PET-OMAD-S (machine-learned potential) gives CuPt7 (Fm-3m) ([110] axis strained uniaxially by +1%) a V/N of 14.6 Å³/atom. Experimentally, unstrained CuPt7 (Fm-3m) has a volume of 14.77 Å³/atom (diffraction).
PET-OMat-S+D3(BJ) (machine-learned potential) gives β-silicon nitride a V/N of 10.4 Å³/atom. As measured, Si3N4 (P63/m) has a volume of 10.40 Å³/atom (295 K, diffraction).
GFN1-xTB (tight binding) gives Cu3AgBr4 (P-43m) (+2% equibiaxial strain in (001), other strain components zero) a strain energy per atom of 6.105 meV/atom and an average in-plane stress (tensile positive) of 1.800 GPa.
PBEsol gives Na3Fe3GeO8 (P2/m) a density of 4.492 g/cm³, a mean distance to the closest neighbouring atom of 2.014 Å, a lattice constant a of 5.133 Å, a b-axis lattice constant of 5.833 Å, a c of 5.664 Å and an interaxial angle β in the conventional cell of 107.7 deg.
r2SCAN gives Zn2Al5 (C2/m) ((001)-plane biaxial strain: +1.5%) a V/N of 15.9 Å³/atom.
PBE gives CoAuSi2 (Pmn2_1) ([100] axis strained uniaxially by -1.2%) a lattice constant a of 3.468 Å, a b-axis lattice constant of 5.511 Å, a c of 5.970 Å, a density of 9.081 g/cm³, a mean distance to the closest neighbouring atom of 2.353 Å and a minimum distance from Si to its nearest neighbors of 2.317 Å.
PET-OMAD-S (machine-learned potential) predicts that NiAs-type titanium(II) sulfide ((0001)-plane biaxial strain: +2.25%) has a lowest Γ-point phonon frequency excluding acoustic modes (imaginary reported as negative) of 232.0 cm^-1.
PBEsol gives HfZr3WC5 (R3m) a V/N of 12.0 Å³/atom.
PBE predicts that Ca2PbF6 (P-3m1) has a calculated direct band gap of 5.036 eV.
SevenNet-0 (machine-learned potential) predicts that WTaSiN (Pmm2) (remark: doubtful: it relaxed to a cell whose proportions differ from the given one's by over 8%; without LO-TO splitting) has a highest-frequency Γ mode without LO–TO splitting of 413 cm^-1.
HSE06 predicts that tellurium (Pm-3m) (initial space group R-3m) has a calculated bandgap energy of 0.00 eV. As measured, Te (P3221) has a band gap of 0.33 eV.
PBEsol gives EuZn2Ge2 (P4/nmm) (+4.5% equibiaxial strain in (110), other strain components zero) a magnetic moment of 1.38 μB per atom. When unstrained EuZn2Ge2 (I4/mmm) is measured, the saturation moment per atom is 1.32 μB (powder, in a saturating field, 2 K, magnetization at 5.5 T).
PBE predicts that Ta2Nb2CN3 (C2/m) has a calculated bandgap energy of 0.00 eV.
PBEsol predicts that WTiGe2 (Pmm2) ([001] axis strained uniaxially by -1.5%) has a calculated bandgap energy of 0.00 eV.
vdW-DF2 gives W2MoO9 (Cmmm) (remark: doubtful: it includes the strain energy of another functional's geometry) an enthalpy of formation of -2.30 eV/atom.
PBEsol gives W4GeC3 (P-43m) a D(E) averaged from about 0.2 eV below to about 0.2 eV above EF of 0.465 states/eV per atom.
PET-OMat-S (machine-learned potential) gives GeSi2N4 (P21/m) (+2% biaxial strain in the (001) plane, other dimensions held) a strain energy per atom of 13.36 meV/atom and an average in-plane stress (tensile positive) of 9.118 GPa.
PBE gives Hf3Ni3Sb4 (I-43d) an enthalpy of formation of -0.56 eV/atom.
PBEsol gives BiPb2TaO6 (Fm-3m) a hole conductivity effective mass (directional harmonic mean) of 0.318 mₑ.
PBEsol gives B3P2As (Cmc2_1) a lowest Γ-point phonon frequency excluding acoustic modes (imaginary reported as negative) of 134.3 cm^-1.
MACE-MPA-0 (machine-learned potential) gives Fe7Co5Ni2 (P2/m) a V/N of 11.7 Å³/atom.
r2SCAN predicts that VTaC2 (P-6) (remark: doubtful: the average over energy may be far from the value at the Fermi level itself, and can even change the other way) has a D(E) averaged from about 0.4 eV below to about 0.4 eV above EF of 0.408 states/eV per atom.
HSE06@PBE gives Li2SeO3 (Cc) a calculated direct band gap of 5.358 eV.
TASK predicts that dicopper oxide (Pn-3m) ((001)-plane biaxial strain: +0.75%) has a calculated bandgap energy of 0.95 eV. In experiments on unstrained Cu2O (Pn-3m), the band gap is 2.0 eV (bulk).